Calculated properties

At the DD-r2SCANH level, C10H6Cl2N2S2 (P-1) (at 4 GPa) shows a theoretical lowest direct band-gap energy E_dir of 3.872 eV.
According to r2SCAN0, hexagonal NaSnAs (No. 186) has a theoretical lowest direct band-gap energy E_dir of 1.824 eV. In experiments on NaSnAs (P63mc), the smallest direct gap is 0.76 eV (powder, diffuse reflectance).
According to HSE06, rhombohedral Pb2Zn5S4Se3 (No. 160) has a theoretical lowest direct band-gap energy E_dir of 1.732 eV.
At the DD-r2SCANH level, cubic KSrHgSb (No. 215) shows a theoretical lowest direct band-gap energy E_dir of 1.564 eV.
At the HSE06 level, hexagonal SnMgSeTe (No. 186) shows a theoretical lowest direct band-gap energy E_dir of 1.726 eV and a hole conductivity effective mass (directional harmonic mean) of 0.438 mₑ.
At the HSE06 level, BaCdTiSe4 (P21/m) (+2% biaxial strain in the (100) plane) shows a theoretical lowest direct band-gap energy E_dir of 2.562 eV.
According to HSE06, ZnV2O6 (C2) (remark: doubtful: the cell's symmetry or starting geometry may have kept it from a lower structure) has a theoretical lowest direct band-gap energy E_dir of 4.167 eV. Experimentally, ZnV2O6 (C2/m) has a smallest direct gap of 2.6 eV (powder, diffuse reflectance).
At the PBE0 level, monoclinic BeCuGaSe3 (No. 9) (biaxially strained by -1% in the (001) plane) shows a theoretical lowest direct band-gap energy E_dir of 2.896 eV.
At the HSE06 level, orthorhombic BeSe2 (No. 58) (at a pressure of 6 GPa) shows a theoretical lowest direct band-gap energy E_dir of 1.192 eV.
At the HSE06+D3 level, trigonal In5Ga3Se7S (No. 156) ((0001) biaxial strain, ε∥ = +2.4%, ε⊥ = 0) shows a theoretical lowest direct band-gap energy E_dir of 0.954 eV, an elastic strain energy of 8.728 meV atom⁻¹ and a mean in-plane normal stress in the tension-positive convention of 2.111 GPa.
According to evGW0@r2SCAN, trigonal InBN2 (No. 156) has a theoretical lowest direct band-gap energy E_dir of 1.868 eV.
At the HSE06 level, delafossite YCuO2 (No. 166) (biaxially strained by +3% in the (0001) plane) shows a theoretical lowest direct band-gap energy E_dir of 3.976 eV, a hole conductivity effective mass (directional harmonic mean) of 2.540 mₑ, an elastic strain energy of 16.08 meV atom⁻¹ and a mean in-plane normal stress in the tension-positive convention of 5.695 GPa.
According to HSE06, trigonal Mg3Hg3Se5Te (No. 156) has a theoretical lowest direct band-gap energy E_dir of 0.242 eV.
At the TPSSh level, trigonal NaLiZnS2 (No. 156) (at the lattice parameters of NaLiZnSe2) shows a theoretical lowest direct band-gap energy E_dir of 2.428 eV. Measurements on unstrained NaLiZnS2 (alloy, P-3m1) find a band gap of 3.41 eV (UV-Vis transmission).
According to HSE06, PbTi2SnO6 (Fm-3m) (at 4 GPa) has a theoretical lowest direct band-gap energy E_dir of 2.242 eV.
According to PBEsol, monoclinic Sr2SiCN4 (No. 12) (biaxially strained by -1.6% in the (001) plane) has a theoretical lowest direct band-gap energy E_dir of 1.452 eV.
At the PBEsol+D3(BJ) level, trigonal SiC (No. 156) (ε_[1-100] = -1%, uniaxial) shows a theoretical lowest direct band-gap energy E_dir of 2.727 eV. Experiment gives unstrained SiC (3C, F-43m) a smallest direct gap of 6.0 eV (298 K).
At the HISS level, C6H16O14 (P-1) (-0.5% biaxial strain in the (001) plane) shows a theoretical lowest direct band-gap energy E_dir of 8.059 eV and a hole conductivity effective mass (directional harmonic mean) of 1.651 mₑ.
According to evGW@r2SCAN, chalcopyrite CuGaTe2 (ε_[110] = +1%, uniaxial) has a theoretical lowest direct band-gap energy E_dir of 1.123 eV. Measurements on unstrained CuGaTe2 (chalcopyrite, I-42d) find a band gap of 1.18 eV.
According to r2SCAN+D4, C10F8 (P21/c) (at 1.5 GPa) has a theoretical lowest direct band-gap energy E_dir of 3.220 eV.
At the HSE06+D3(BJ) level, monoclinic C14H10 (No. 4) (at a pressure of 4 GPa) shows a theoretical lowest direct band-gap energy E_dir of 3.293 eV.
At the optPBE-vdW level, monoclinic ZrSn2S2Se4 (No. 8) shows a theoretical lowest direct band-gap energy E_dir of 0.606 eV.
According to TASK, monoclinic C10H4Br2N4S4 (No. 14) (at a pressure of 1 GPa) has a theoretical lowest direct band-gap energy E_dir of 1.617 eV.
At the HSE06 level, orthorhombic CuAlSSe (No. 24) ((010) biaxial strain, ε∥ = +3%, ε⊥ = 0) shows a theoretical lowest direct band-gap energy E_dir of 2.446 eV.
According to HSE06, monoclinic RuZrN2 (No. 12) has a theoretical lowest direct band-gap energy E_dir of 1.684 eV.
At the rev-vdW-DF2 level, hcp Kr shows a theoretical lowest direct band-gap energy E_dir of 7.010 eV. When Kr (Fm-3m) is measured, the band gap is 11.59 eV.
At the PBEsol level, rhombohedral Ge7S2SeTe4 (No. 160) (biaxially strained by -0.8% in the (0001) plane) (remark: doubtful: the gap is so narrow that the bands may be crossed or inverted) shows a theoretical lowest direct band-gap energy E_dir of 0.370 eV.
According to LDA, tetragonal PICl6 (No. 113) has a theoretical lowest direct band-gap energy E_dir of 2.090 eV.
At the HSE06 level, monoclinic Pb2YNbO6 (No. 12) (biaxially strained by +2.4% in the (001) plane) shows a theoretical lowest direct band-gap energy E_dir of 3.251 eV, an elastic strain energy of 9.793 meV atom⁻¹ and a mean in-plane normal stress in the tension-positive convention of 4.552 GPa.
According to DD-RSH-CAM, Ar (Fm-3m) (at 2 GPa) has a theoretical lowest direct band-gap energy E_dir of 14.54 eV. In experiments on Ar (fcc, Fm-3m) at ambient pressure, the band gap is 14.2 eV.
At the r2SCANh level, C8H6ClN (P-1) shows a theoretical lowest direct band-gap energy E_dir of 4.551 eV.
At the optB88-vdW level, monoclinic Cd2Ge3O8 (No. 12) shows a theoretical lowest direct band-gap energy E_dir of 1.851 eV.